## Sr2HfBiO6 (R3, no. 146)
DFT-PBEsol results
calculated bandgap: 0.0 eV

## Sc5PtAu4 (P4/mmm, no. 123)
DFT (LDA) results
DOS near EF (about ±0.2 eV): 0.788 states/eV per atom

## TeAsI (P3m1)
PET-MAD-S 1.6+D3(BJ) (machine-learned potential) results
G_VRH: 14.43 GPa
Young's modulus (Voigt–Reuss–Hill average): 35.78 GPa
elastic stiffness constant C11: 58.66 GPa
elastic stiffness constant C12: 16.97 GPa
elastic stiffness constant C13: 9.43 GPa
elastic stiffness constant C33: 30.35 GPa

## AuAgCl6 (P312, no. 149)
SevenNet-0 (machine-learned potential) results
enthalpy of formation: -0.2 eV per atom

## TiSeS4 (P2/m, no. 10), (100) plane strained biaxially by -1.2%
TASK results
median photon energy of the optical transitions: 2.978 eV

## TiWO5 (Amm2, no. 38), under biaxial strain of -3% in the (010) plane, other dimensions fixed
DFT (r2SCAN) results
remark: doubtful
E(ε) − E(0): 43.81 meV per atom

## Ti2Zr2O (P4/mmm), +1.6% biaxial strain in the (110) plane
DFT (r2SCAN) results
relative change in the (110) interplanar spacing: -1.193 %

## Sc2NbSb (Ama2)
DFT-PBEsol results
enthalpy of formation: -0.4 eV per atom

## Gd2BiO2 (I4/mmm, no. 139)
TM results
DOS near EF (about ±0.2 eV): 0.133 states/eV per atom
spin polarisation of the electronic states near the Fermi level: -6.59 %
maximum local spin moment: 6.745 Bohr magnetons

## C6F15P (R-3, no. 148), at p = 1.5 GPa
r2SCAN+D3(BJ) results
V/N: 11 A^3/atom
experiment: C6F15P (R-3) at ambient pressure: volume = 12.85 Å³/atom (100 K, diffraction)

## Zr3O5 (C2/c)
DFT (r2SCAN) results
remark: doubtful: the average over energy may be far from the value at the Fermi level itself, and can even change the other way
DOS near EF (about ±0.4 eV): 0.261 states/eV per atom

## Zr2Te (Cmcm, no. 63), (010) plane strained biaxially by +1.5%
DFT-PBEsol results
calculated bandgap: 0.0 eV

## TiRuPt2Si5 (P3m1, no. 156), uniaxially strained by +1.5% along [0001]
DFT (r2SCAN) results
DOS near EF (about ±0.2 eV): 0.331 states/eV per atom
E(ε) − E(0): 1.943 meV per atom
uniaxial stress (+ tensile, − compressive): 2.569 GPa

## hcp Al (P63/mmc)
EAM (force field) results
B0: 82 GPa
experiment: Al (fcc, Fm-3m): bulk modulus = 72 GPa (isothermal)

## Ga6N2P3As (P3m1, no. 156)
DFT (r2SCAN) results
enthalpy of formation: -0.3 eV per atom

## Ir2Pt3 (R-3m, no. 166)
PET-OMat-S (machine-learned potential) results
V/N: 15 A^3/atom